DFT results

formula, space group, case, theory, remark, result, experiment
Zr4GeC2S, P-6m2, -, r2SCAN meta-GGA, -, volume 16 Å³/atom, -
Co-Ni-Cu compound Co2Ni2Cu3, No. 166, -, SevenNet-0 (machine-learned potential), -, volume 11 Å³/atom, -
Cu4CoSi2S7, No. 5, -, DFT-LDA, not the ground state, magnetic moment 0.2 μB/atom, -
Sr-Mg-Au compound SrMg2Au, No. 63, "K-on-Sr substitution, 1 in every 8 substituted", HSE06 hybrid DFT, -, substitution energy 1.2 eV, -
Ti2PtS4Se2, No. 8, -, HSE06+D3, -, calculated band gap 1.0 eV, -
Ta8Ir, I4/mmm, -, r2SCAN meta-GGA, -, formation energy -0.2 eV/atom, -
Mn2ZnO6 (manganese zinc oxide), No. 162, "(11-20) facet, 9.6 Å thick film", HSE06 hybrid DFT, doubtful, electron affinity 6.8 eV, -
AlSb (aluminum antimonide), No. 136, "neutral He in an interstitial position, Al-rich limit, 32-atom supercell", DFT-LDA, doubtful: it includes the strain energy of another functional's geometry, formation energy 0.2 eV, -
NbRhPt3, Cmcm, -, r2SCAN meta-GGA, -, formation energy -0.6 eV/atom, -
Ag2HgGeSeTe3(010), No. 8, 8.9 Å thick film, r2SCAN meta-GGA, -, ionization potential 5.5 eV, -
beta-MgMoO4, -, "Sb-on-Mo substitution (site 2 of 2), 1 in every 4 substituted", DFT-LDA, -, calculated widest gap near the Fermi level 3.111 eV; calculated gap between filled and empty levels 0.000 eV, "MgMoO4 (C2/m): optical gap 4.97 eV (the energy at which the edge's Urbach tails converge, from 100 to 500 K, by optical absorption, on a single crystal)"
Ir-Pd compound Ir2Pd3, No. 166, "Pt-on-Pd substitution (next to 3 Ir and 9 Pd), 1 in every 21 substituted", SG4, -, density of states within about 0.4 eV of the Fermi level 1.282 states/eV per atom, -
Ti3Cu, P4/mmm, -, HSE06 hybrid DFT, -, calculated band gap 0.0 eV, -
PtPdNi6, P4/mmm, "Co substituting for Pd, 1 in 4", GGA-PBEsol, -, substitution energy 0.0 eV, -
Hf-Ti-Nb compound HfTiNb6, No. 65, "Ta-on-Nb substitution (next to 2 Hf, 10 Nb and 2 Ti), 1 in every 24 substituted", r2SCAN meta-GGA, -, substitution energy 0.0 eV, -
Hf3SnS8 (hafnium tin sulfide), No. 10, "nanosheet, 2-layer-thick film", DFT-LDA, -, electron effective mass 0.28 m_e, -
UCoGe (uranium cobalt germanide), No. 62, "(010) facet, 4.3 Å thick film", rVV10, -, work function 4.4 eV, -
Tl2PdFBr3, No. 38, "S-on-Br substitution (site 1 of 2), 1 in every 12 substituted", HISS, doubtful, calculated widest gap near the Fermi level 0.977 eV, -
Sr3Pd7Si2 (strontium palladium silicide), No. 12, "Ga-on-Si substitution, 1 in every 6 substituted", HSE06 hybrid DFT, -, density of states within about 0.4 eV of the Fermi level 0.320 states/eV per atom, -
CuBiO3 (copper bismuth oxide), -, "(100) thin film, ≈10-Å-thick layer with the outermost Bi substituted by As, indices in the ordered crystal's lattice basis", HSE06 hybrid DFT, doubtful: the gap is so narrow that the bands may be crossed or inverted, calculated band gap 0.1 eV, -
NbSiSe, No. 129, "neutral Nb-site vacancy, 48-atom supercell, referenced to the pure elements", SevenNet-l3i5 (machine-learned potential), doubtful: it includes the strain energy of another functional's geometry, formation energy 2.3 eV, -
Ti-Nb-Co-Pt compound Ti2NbCo6Pt3, No. 6, "Cu-on-Pt substitution (next to 8 Co, 2 Nb and 2 Ti), 1 in every 6 substituted", r²SCAN+rVV10, -, density of states within about 0.4 eV of the Fermi level 0.459 states/eV per atom; spin polarisation near the Fermi level -73.47 %; net spin moment of the cell 8.224 μB; largest spin moment on one atom 1.392 μB, -
cubic CeO2(111), -, 9.3 Å thick film, TASK, -, ionization potential 6.3 eV, "CeO2 (Fm-3m): ionisation energy 7.7 eV (film, (111) face, photoelectron spectroscopy)"
BaPd5Au7, C2, "neutral Au vacancy (next to 8 Au, 1 Ba and 5 Pd), 26-atom cell", r2SCAN meta-GGA, -, density of states within about 0.4 eV of the Fermi level 0.480 states/eV per atom, -